Calculated properties

PBE, from the Fermi surface predicts that T2-phase B2GeTa5 has a mean plasma frequency of 3.38 eV.
r2SCAN+rVV10 gives CaSnTe2 in P4/mmm (gap: own, wavelength: 589, thickness: 500) a theoretical height of the onset of absorption above the band gap of 0.14 eV, a theoretical Kane energy of the transition across the least direct gap of 1.75 eV, a spread of the onset of absorption between polarisations of 0.03 eV, an absorption coefficient at 589 nm of 76.13 per μm, a limiting solar efficiency of a film 500 nm thick of 8.4 % and a refractive index at 589 nm of 2.41.
r2SCAN gives Ag2NiO2 in C2/m a volume of 11.9 Å³ per atom. In experiments on it, the volume is 11.82 Å³/atom (diffraction).
r2SCAN gives Ni(OH)2 in Cm an energy of formation of -1.10 eV per atom. Experimentally, Ni(OH)2 (C6 type, P-3m1) has a formation enthalpy of -128.6 kcal/mol (298 K).
PBEsol, quasi-harmonic to first order predicts that Ga3Ni5 in Cmmm has a mean linear thermal expansion at 300 K by PBEsol of 12.7 10⁻⁶/K, a mean linear thermal expansion from 300 to 1000 K by PBEsol of 13.4 10⁻⁶/K, a mean Grüneisen parameter at 300 K by PBEsol of 2.06 and a thermal pressure coefficient at 300 K by PBEsol of 7.01 MPa/K.
r2SCAN+rVV10 predicts that In2Te4Zn in I-4 has a density-of-states mass of the electrons of 0.15 mₑ, an electron mass in the lightest direction of 0.14 mₑ, an electron mass in the heaviest direction of 0.20 mₑ, an electrons' distance to the next band at their edge of 0.40 eV, a density-of-states mass of the holes of 1.27 mₑ and a hole mass in the lightest direction of 0.47 mₑ.
r2SCAN, of the electrons alone predicts that Cl4InTl3 in Im-3m has a birefringence of 0.000 and a refractive index of 2.346.
PBEsol gives RuTh2 in I4/mcm a density of 12.82 g/cm³ and a states at Fermi level of 0.97 per eV per atom.
PBE gives ScRh2Sn in Fm-3m a density of 9.14 g/cm³, an energy above competing phases of -129 meV/atom, a cohesive energy of 5.54 eV/atom and a states at Fermi level of 1.19 per eV per atom.
HSE06 gives Na2B2O3(OH)2 in P2/c an electronic permittivity of 2.26, a lowest optical vibration at Γ of 64 cm⁻¹ and a highest vibration at Γ, with the longitudinal shift of 3078 cm⁻¹.
r2SCAN predicts that C2HfN4 in Pbcn (remark: without LO-TO splitting) has a top optical phonon of 2312 cm⁻¹.
HSE06 gives RbS4ScZn2 in P-3m1 a theoretical least direct gap of 3.29 eV.